Benchmark for SrCd2Sb2 (P-3m1)

Lattice constant a. Calculations give 4.745 Å with hybrid DFT (HSE06), 4.645 Å with DFT-LDA, 4.715 Å with vdW-DF-cx, 4.842 Å with BEEF-vdW, 4.77 Å with r2SCAN-L, 4.731 Å with r2SCAN0, 4.773 Å with optB88-vdW, 4.946 Å with vdW-DF2, 4.817 Å with rVV10, 4.706 Å with DFT (PBEsol), 4.742 Å with optB86b-vdW, 4.751 Å with DFT (r2SCAN), 4.794 Å with DFT (PBE) and 4.75 Å with PBE0. In the lab it is 4.709 Å (diffraction).

Lattice constant c. Calculations give 7.761 Å with HSEsol, 7.828 Å with optB88-vdW, 7.656 Å with HSE06+D3, 7.885 Å with DFT (r2SCAN), 7.857 Å with hybrid DFT (HSE06), 7.878 Å with PBE0, 7.893 Å with DFT (PBE), 7.734 Å with DFT (PBEsol), 7.954 Å with BEEF-vdW, 8.027 Å with RPBE, 7.731 Å with PBE+D3, 7.805 Å with r2SCAN+D3, 7.622 Å with DFT-LDA and 7.874 Å with r2SCANh. Experiment gives 7.822 Å (diffraction).

Lattice thermal conductivity at 300 K. Calculations give 2.6 W/(m K) with r2SCAN+rVV10 and 2.63 W/(m K) with Boltzmann equation in r2SCAN+rVV10. In the lab it is 2 W/(m K) (thermal conductivity, polycrystal, 300 K, less the electrons' part).